According to r2SCAN+rVV10, tetragonal Co2RhAl [P4/mmm, No. 123] has a volume of 12.4 Å³ per atom.
At the r²SCAN level, Y2ZrP3 [I4/mmm] (remark: without LO-TO splitting) shows a highest zone-center phonon frequency of 334 cm⁻¹.
At the PBEsol level, monoclinic MgGa2 [C2/c, No. 15] shows a mean distance from the Ga site to its 10 nearest neighbours of 2.902 Å.
According to r²SCAN, monoclinic mercury(II) molybdate (HgMoO4) [C2/c, No. 15] (+2.4% strain along the [100] axis, no transverse cell relaxation) has an energy relative to the unstrained cell of 5.931 meV/atom and a uniaxial stress, positive in tension of 5.639 GPa.
According to vdW-DF, D019 Ni3In has a density of states within about 0.2 eV of the Fermi level of 1.409 states/eV per atom and a largest spin moment on one atom of 0.000 μB.
At the SevenNet-l3i5+D3(BJ) (machine-learned potential) level, orthorhombic CdBe3S3Se [Pmm2, No. 25] shows a shear modulus (Hill average) of 33.22 GPa, a Young's modulus (Hill average) of 87.65 GPa, a Poisson's ratio (Hill average) of 0.319, a longitudinal speed of sound in a polycrystal of 5.712 km/s, a transverse speed of sound in a polycrystal of 2.943 km/s and an elastic Debye temperature of 381.4 K.
At the optPBE-vdW level, rhombohedral ordered ZnSi0.5Ge0.5Se3 [R3, No. 146] (+1.5% uniaxial strain parallel to [0001]) shows a volume of 23.8 Å³ per atom.
According to revTPSS, tetragonal KBaOH [P4/nmm, No. 129] has a mean electron effective mass of 0.59 electron masses.
According to PET-OMat-S (machine-learned potential), rhombohedral InAl4N4Sb [R3m, No. 160] (remark: without LO-TO splitting) has a highest zone-center phonon frequency of 810 cm⁻¹.
According to HSE06, trigonal ordered Cs0.5Rb0.5ZnSb [P-3m1, No. 164] has a calculated band gap of 1.17 eV.
At the PBEsol level, hexagonal ordered LaZnGe0.5Sn0.5 [P-6m2, No. 187] shows an elastic constant C33 of 95.25 GPa, an elastic constant C44 of 54.08 GPa, a Poisson's ratio (Hill average) of 0.225, a longitudinal speed of sound in a polycrystal of 4.478 km/s, a transverse speed of sound in a polycrystal of 2.668 km/s and an elastic Debye temperature of 305.3 K.
According to PET-OMat-S (machine-learned potential), TiP-type molybdenum monocarbide (under 8 GPa) has a volume of 10.2 Å³ per atom.
As measured, unstrained GeSe2O6 (P21/c) has a band gap of 5.27 eV (powder, optical diffuse reflectance). At the HSE06 level, monoclinic GeSe2O6 [P21/c, No. 14] ((100) biaxial strain, ε = +0.5%) shows a calculated band gap of 5.80 eV.
At the r²SCAN level, CuPtF6 [R-3] (+2% uniaxial strain along [0001], other dimensions held) shows a mean distance to the nearest neighbour of 1.960 Å, a shortest distance from Pt to its first shell of neighbours of 1.955 Å and a longest distance from Pt to its first shell of neighbours of 1.955 Å.
At the PET-MAD-S 1.6 (machine-learned potential) level, monoclinic ordered SrSe0.4S0.4Te0.2 [Cm, No. 8] shows a formation energy of -2.35 eV per atom.
At the r2SCAN+D3(BJ)-ATM level, SrGeP2O8 [C2/m] (+0.5% uniaxial strain along [010]) shows a calculated smallest direct gap of 5.408 eV.